First-principles data

Crystal  Symmetry  System  Functional  Remark  Result  experimental value
InAl5N6  P3m1  O substituting for N (site 2 of 6), 16.7% O  GGA-PBEsol  doubtful  total spin magnetic moment of the cell 0.100 Bohr magnetons; largest on-site spin moment 0.020 Bohr magnetons  -
wurtzite cuprous chloride  P6$_3$mc  (11$\bar{2}$0) slab, film 3.7 angstroms in thickness  RPBE  -  calculated lowest direct bandgap 1.978 eV  bulk CuCl (zincblende, F-43m): band gap 3.43 eV (direct, Gamma6-Gamma7)
Ti$_3$ZrS$_8$  P2/m  -  LDA  -  average volume per atom 18 Å³/atom  -
ScGaN$_2$  R$\bar{3}$m  Mg dopant on a Ga site, 1 in every 7 substituted  LAK  doubtful: it includes the strain energy of another functional's geometry  substitution energy E$_{sub}$ -0.4 eV  -
beta-Ga2O3  C2/m  (100) surface, 18.2 Å film  r²SCAN  -  electron affinity 4.8 eV  electron affinity 4 eV (single crystal, (100) face, photoemission spectroscopy)
zinc-blende SnC  F-43m  (110) surface, 3.6 Å film, hydrogen-capped  HSE06@PBE  -  calculated lowest direct bandgap 4.149 eV  -
In$_3$AsSb$_2$  Imm2  (010) slab, film 6.8 angstroms in thickness  GGA-PBEsol  -  VBM depth below vacuum 4.8 eV  -
Na3In2CoO6  C2/m  (010) surface, 14.1 Å film  HSE06  -  calculated lowest direct bandgap 2.959 eV  -
InGa$_2$N$_3$  Cm  neutral interstitial Cu atom, supercell size: 24 atoms, reference: pure elements  r²SCAN  doubtful: it includes the strain energy of another functional's geometry  formation energy E$_f$ 4.5 eV  -
AlBN2  P3m1  Ge substituting for Al, 1 in 9  MACE-MPA-0 (machine-learned potential)  -  substitution energy E$_{sub}$ 3.4 eV  -
In$_2$GaAlP$_2$As$_2$  Pm  -  rev-vdW-DF2  -  calculated energy gap 0.3 eV  -
CoMnAs$_2$  Pmn2$_1$  (100) slab, film 3.4 angstroms in thickness  LDA  -  work function φ 5.0 eV  -